Computed values

Task: estimate the hybrid DFT (HSE06) result for strontium metaniobate (space group #60).
Answer: theoretical band gap 5.5 eV
As measured, SrNb2O6 (P21/c) has a band gap of 4.18 eV (powder, UV-vis diffuse reflectance absorption edge).

Task: estimate the DFT (r2SCAN) result for Mg2Pd6P (space group #71).
Answer: theoretical band gap 0.0 eV

Q: What does hybrid DFT (HSE06) give for strontium nitride (space group #206)?
A: The theoretical band gap is 1.2 eV.

Task: estimate the DFT (r2SCAN) result for Ac6NpO12 (space group #148).
Answer: theoretical band gap 2.2 eV

Task: estimate the GW (G0W0@r²SCAN) result for Ba2Sn3O8 (space group #12) (start: r²SCAN).
Answer: theoretical band gap 4.5 eV

Task: estimate the r²SCAN+rVV10 result for Cu2MgSiSe3S (space group #31) (spin polarisation off).
Answer: theoretical band gap 1.6 eV

Q: What does r²SCAN+rVV10 give for lithium orthotitanate (space group #63)?
A: The theoretical band gap is 5.2 eV.

Q: What does hybrid DFT (HSE06) give for Ag2FeI4 (space group #121)?
A: The theoretical band gap is 2.8 eV.